Task: estimate the SevenNet-l3i5 (machine-learned potential) result for Ge7Si3 in Imm2 (remark: without LO-TO splitting).
Answer: highest-frequency Γ mode without LO–TO splitting 351 cm-1

Q: What does DFT (PBE) give for As2Ga2Mg in R-3m (remark: without LO-TO splitting)?
A: The highest-frequency Γ mode without LO–TO splitting is 257 cm-1.

Task: estimate the PET-MAD-S 1.6 (machine-learned potential) result for NaLuSe2 in R-3m (on the lattice of NaLuS2) (remark: without LO-TO splitting).
Answer: highest-frequency Γ mode without LO–TO splitting 227 cm-1

Q: What does PBE+D3(BJ) give for GeS2 in P4_2/nmc (under biaxial strain of -3% in the (001) plane) (remark: without LO-TO splitting)?
A: The highest-frequency Γ mode without LO–TO splitting is 471 cm-1.

Q: What does DFT (PBEsol) give for AgIn in P-6m2 (under biaxial strain of +3% in the (0001) plane) (remark: without LO-TO splitting)?
A: The highest-frequency Γ mode without LO–TO splitting is 153 cm-1.

Task: estimate the PET-OMAD-S (machine-learned potential) result for AlCoRuTa in P4mm (+1.5% equibiaxial strain in (001), other strain components zero) (remark: without LO-TO splitting).
Answer: highest-frequency Γ mode without LO–TO splitting 368 cm-1

Task: estimate the DFT (PBEsol) result for zinc-blende GaN (remark: without LO-TO splitting).
Answer: highest-frequency Γ mode without LO–TO splitting 536 cm-1
In experiments on it, the highest zone-centre phonon is 552 cm⁻¹.

Task: estimate the DFT (PBEsol) result for O4SnZr in Cmmm (remark: without LO-TO splitting).
Answer: highest-frequency Γ mode without LO–TO splitting 744 cm-1

Q: What does PET-OMat-S (machine-learned potential) give for Co3O4Sn in P3m1 (remark: without LO-TO splitting)?
A: The highest-frequency Γ mode without LO–TO splitting is 516 cm-1.

Q: What does PET-OMat-S (machine-learned potential) give for half-Heusler NiSbTi (remark: without LO-TO splitting)?
A: The highest-frequency Γ mode without LO–TO splitting is 223 cm-1.

Task: estimate the DFT (PBEsol) result for C2SiTa in R3m (remark: without LO-TO splitting).
Answer: highest-frequency Γ mode without LO–TO splitting 720 cm-1

Q: What does PBE+D3(BJ) give for S3SeSn2 in P3m1 (under 1 GPa pressure) (remark: without LO-TO splitting)?
A: The highest-frequency Γ mode without LO–TO splitting is 339 cm-1.